Calculated properties

Task: estimate the r²SCAN+rVV10 result for MgCoGe [P4/nmm] (remark: the magnetic order is undecided).
Answer: largest atomic magnetic moment 0.23 Bohr magnetons, saturation magnetisation μ_0M_s 0.00 T, Fermi-level spin polarization magnitude 0.0 % and E(lowest non-FM order) − E(FM) -0.1 meV per magnetic atom

Task: estimate the r²SCAN+U result for NaWF4 [P2/c, no. 13].
Answer: largest atomic magnetic moment 1.43 Bohr magnetons, saturation magnetisation μ_0M_s 0.00 T and E(lowest non-FM order) − E(FM) -1 meV per magnetic atom

Task: estimate the r²SCAN+rVV10 result for CuNi4O5 [Cmcm].
Answer: largest atomic magnetic moment 1.57 Bohr magnetons, saturation magnetisation μ_0M_s 0.00 T and E(lowest non-FM order) − E(FM) -98 meV per magnetic atom

Experimentally, MnTiO3 (R3c) has an ordered moment of 3.9 μB (for Mn, at 2 K, by neutron diffraction).
Q: What does r²SCAN+rVV10 give for MnTiO3 [R3c]?
A: The largest atomic magnetic moment is 4.04 Bohr magnetons, the saturation magnetisation μ_0M_s is 0.00 T and the E(lowest non-FM order) − E(FM) is -45 meV per magnetic atom.

Q: What does r²SCAN+U give for Li3V5O8 [R-3m] (remark: the magnetic order is undecided)?
A: The largest atomic magnetic moment is 2.04 Bohr magnetons, the saturation magnetisation μ_0M_s is 0.16 T and the E(lowest non-FM order) − E(FM) is -126 meV per magnetic atom.

Q: What does r²SCAN give for Li2Eu2BiSb [P2_1/m, no. 11]?
A: The largest atomic magnetic moment is 6.92 Bohr magnetons, the saturation magnetisation μ_0M_s is 1.01 T, the Fermi-level spin polarization magnitude is 100 % and the E(lowest non-FM order) − E(FM) is 3 meV per magnetic atom.

Q: What does r²SCAN give for Li5V3O8 [R-3m]?
A: The largest atomic magnetic moment is 1.07 Bohr magnetons, the saturation magnetisation μ_0M_s is 0.00 T and the E(lowest non-FM order) − E(FM) is -32 meV per magnetic atom.

Task: estimate the r²SCAN result for double perovskite Ba2LuIrO6.
Answer: largest atomic magnetic moment 0.84 Bohr magnetons, saturation magnetisation μ_0M_s 0.16 T, Fermi-level spin polarization magnitude 100 % and E(lowest non-FM order) − E(FM) 48 meV per magnetic atom